Simulation summary

compound & symmetry & system & functional & volume per atom [Å³/atom] & lab value \\
\hline
cesium silver antimony chloride (Cs2AgSbCl6) & P4/mmm & - & PBEsol & 30.1 & Cs2AgSbCl6 (Fm-3m): volume = 30.32 Å³/atom (213 K, diffraction) \\
CsKO & F-43m & - & PBE & 27.3 & - \\
ordered Hf0.25Zr0.75O2 & Amm2 & biaxial ε_∥ = -1%, (001) plane & PET-OMat-S+D3(BJ) (machine-learned potential) & 11.1 & - \\
Sb2TiAlO6 & Pmm2 & - & PBEsol & 12.1 & - \\
SiO2 & P6422 & - & r2SCAN & 13.6 & volume = 13.23 Å³/atom (diffraction) \\
AgIn & C2/m & - & r2SCAN & 21.0 & - \\
ordered Ga0.75Al0.25As & Amm2 & at a pressure of 8 GPa & PET-OMat-S (machine-learned potential) & 21.4 & - \\
FeNi3B4 & Pm & - & MACE-MPA-0 (machine-learned potential) & 7.9 & - \\
Ga7Te10 & R32 & - & PET-MAD-S 1.6 (machine-learned potential) & 32.3 & volume = 31.10 Å³/atom (diffraction) \\
Sr2Hg4TlIn & R-3m & -1.2% [0001] uniaxial strain & MACE-MPA-0 (machine-learned potential) & 28.4 & - \\
Cd2Zn8S8TeSe & Pm & -0.75% [100] uniaxial strain & PBEsol & 21.4 & - \\
Zr3SiO8 & P-43m & - & r2SCAN & 10.6 & - \\
YScAl2O6 & I-42m & - & MACE-MPA-0 (machine-learned potential) & 9.9 & - \\
Pt3TeSSe4 & Cm & at 2 GPa & r²SCAN+D3(BJ) & 20.4 & - \\
CdSn3Cu2O6 & P4mm & biaxial ε_∥ = -0.75%, (001) plane & PBE+D3(BJ) & 14.7 & - \\
Pb6S5Se & C2/m & at a pressure of 1 GPa & PET-OMat-S (machine-learned potential) & 27.0 & - \\